When NbNi2Si3 in P-4m2 (on the lattice of VNi2Si3) is calculated with vdW-DF3-opt2, the density of states within about 0.2 eV of the Fermi energy is 0.485 states/eV per atom.
We ran rigid-ion Morse (force field) on Sc₂SnO₅ in No. 36 and found that its isotropic shear modulus μ (Hill approximation) is 82.10 GPa, its VRH Young's modulus is 209.0 GPa, its Poisson's ratio (Voigt–Reuss–Hill average) is 0.273, its longitudinal sound velocity vl (polycrystalline) is 7.278 km/s, its transverse elastic wave velocity in the polycrystal is 4.068 km/s and its Debye temperature derived from elastic moduli is 587.6 K.
When ZnZrBi in No. 129 is calculated with optB86b-vdW, the density of states within about 0.4 eV of the Fermi energy is 0.495 states/eV per atom.
When α-boron (under uniaxial strain of +1.5% in the [11-20] direction) is calculated with r2SCAN, the cell volume per atom is 7.3 Å3/atom. Experiment gives unstrained B (R-3m) a volume of 7.32 Å³/atom (diffraction).
We ran r2SCAN+SOC on Hf₅ZrO₆ in No. 174 (under +4.5% shear between [1-100] and [0001]) and found that its calculated E_gap is 0.00 eV.
We ran MACE-MPA-0 (machine-learned potential) on Ba₂NiCu in No. 38 (remark: doubtful: it relaxed to a cell whose proportions differ from the given one's by over 8%) and found that its lowest ω_opt(Γ) (< 0 if imaginary) is 48.70 1/cm.
We ran vdW-DF-C09 on BaMgYWO6 in Cm and found that its cell volume per atom is 13.3 Å3/atom.
When Sc₄HfTaCo₆ in No. 139 is calculated with HSE06, the calculated E_gap is 0.00 eV.
When TiRhAs in No. 216 is calculated with MS2, the cell volume per atom is 16.7 Å3/atom. Experiment gives TiRhAs (Pnma) a volume of 14.88 Å³/atom (diffraction).
When AgGeSeS₂ in No. 12 (+1.5% biaxial strain parallel to (001)) is calculated with HSE06+D3(BJ), the density of states within about 0.2 eV of the Fermi energy is 0.406 states/eV per atom, the strain energy is 1.813 meV/atom and the half-trace of the in-plane stress tensor (compression negative) is 0.901 GPa.
We ran PBEsol on RhCu₂Ag₂ in No. 12 and found that its longitudinal sound velocity vl (polycrystalline) is 4.479 km/s, its transverse elastic wave velocity in the polycrystal is 1.937 km/s and its Debye temperature derived from elastic moduli is 270.4 K.
We ran HISS on MgCu2SiSe4 in I-42m and found that its calculated E_gap is 2.62 eV.